Computed values

Task: estimate the B1WC result for NaBrF (space group I4/mmm).
Answer: computed bandgap energy 2.11 eV

Q: What does DFT (LDA) give for Y2Zr6SO (space group Fm-3m)?
A: The computed bandgap energy is 0.00 eV.

Q: What does DFT-PBEsol give for CoCu3 intermetallic (space group I4/mmm)?
A: The computed bandgap energy is 0.00 eV.

Q: What does DFT (LDA) give for Pb2GeTe4 (space group P21/m)?
A: The computed bandgap energy is 0.00 eV.

Q: What does HSE12 give for Y2CoRu2 (space group Immm)?
A: The computed bandgap energy is 0.00 eV.

Q: What does DFT-PBEsol give for Ta6VFe intermetallic (space group Cmmm)?
A: The computed bandgap energy is 0.00 eV.

Q: What does CAM-B3LYP give for C20H14N4 (space group P-1)?
A: The computed bandgap energy is 5.37 eV.

As measured, BaF2 (Fm-3m) at ambient pressure has a band gap of 10.6 eV (probably a direct gap, at 298 K, by two-photon absorption).
Q: What does DFT-HSE06 give for barium fluoride (space group P63/mmc) (P = 12 GPa)?
A: The computed bandgap energy is 7.84 eV.

Q: What does HSE12s give for YNbSe4 (space group I41/a) (at 2 GPa)?
A: The computed bandgap energy is 1.06 eV.

Task: estimate the optB86b-vdW result for B7N3P3As (space group Imm2) (P = 12 GPa).
Answer: computed bandgap energy 0.22 eV

Q: What does DFT-r2SCAN give for the cadmium tin zinc selenide Cd2Sn2ZnSe5 (space group R3m) (P = 3 GPa)?
A: The computed bandgap energy is 0.00 eV.

Q: What does M08-SO give for C20H10N4O2 (space group P-1) (P = 1 GPa)?
A: The computed bandgap energy is 4.10 eV.